## half-Heusler LuNiSb [F-43m]
MS2 results
volume: 19.5 Å³/atom
observed: volume = 20.04 Å³/atom (diffraction)

## Sn₂Pb₂GeSTe₄ [Imm2]
r²SCAN results
volume: 31.7 Å³/atom

## Cd₃STe₂ [Imm2]
PBEsol results
volume: 30.5 Å³/atom

## Pb4BeS4Te [I4/m]
MACE-MPA-0 (machine-learned potential) results
volume: 26.1 Å³/atom

## scandium rhodium hydride ScRhH₆ [R-3m]
MS0 results
volume: 7.3 Å³/atom

## Ta-Mo-Ir compound Ta₄Mo₃Ir [Pmmm]
PET-MAD-S 1.6 (machine-learned potential) results
volume: 16.5 Å³/atom

## Hf-Ni-Ag compound Hf₈NiAg₃ [P4/mmm]
PET-OMat-S (machine-learned potential) results
volume: 20.0 Å³/atom

## barium nickel oxide Ba₃Ni₂O₆ [I4/mmm], -0.8% biaxial strain in the (100) plane
PBEsol results
volume: 14.5 Å³/atom

## Sr4Zn [I4/mmm]
HSE06 results
volume: 45.9 Å³/atom

## Co₂BO₃F [R-3c]
r²SCAN results
remark: not the ground state
volume: 16.0 Å³/atom

## PtSbS [P213]
PBEsol results
volume: 19.7 Å³/atom

## potassium hexachlorocadmate [R-3c], -3% biaxial strain in the (0001) plane
PBEsol results
volume: 26.9 Å³/atom
observed: unstrained K4CdCl6 (R-3c): volume = 27.64 Å³/atom (diffraction)

## wolframite-type magnesium tungsten oxide, +1.5% uniaxial strain along [100]
PET-OMAD-S+D3(BJ) (machine-learned potential) results
volume: 10.8 Å³/atom
observed: unstrained MgWO4 (P2/c): volume = 10.98 Å³/atom (diffraction)

## ordered CdS₀.₂₅Se₀.₅Te₀.₂₅ [P-4m2]
Stillinger-Weber (force field) results
volume: 28.4 Å³/atom

## ordered VSi₀.₅Ge₀.₅ [Pmc2₁]
PET-OMat-S (machine-learned potential) results
volume: 13.9 Å³/atom

## calcium yttrium cobalt silicide CaYCo₂Si [Imm2]
vdW-DF-cx results
volume: 17.4 Å³/atom